Computed values

Within RPA, half-Heusler TiPtSn (structure relaxed at the r²SCAN level) (remark: from hcp Ti and white Sn) is found to have a formation energy of -0.91 eV/atom.

Within DFT-PBE, matlockite-type BaClF (space group P4/nmm) is found to have a volume of 24.0 Å³/atom. When BaClF (P4/nmm) is measured, the volume is 23.25 Å³/atom (diffraction).

Be$_{3}$Al$_{2}$Si$_{6}$O$_{18}$ (space group P6/mcc) was studied in r2SCANh, where its electronic permittivity equals 2.38.

Within DD-RSH-CAM with spin-orbit coupling, Tl$_{4}$Nb$_{2}$S$_{11}$ (space group P-1) (at the r2SCAN+rVV10 geometry) is found to have a calculated band gap of 2.06 eV.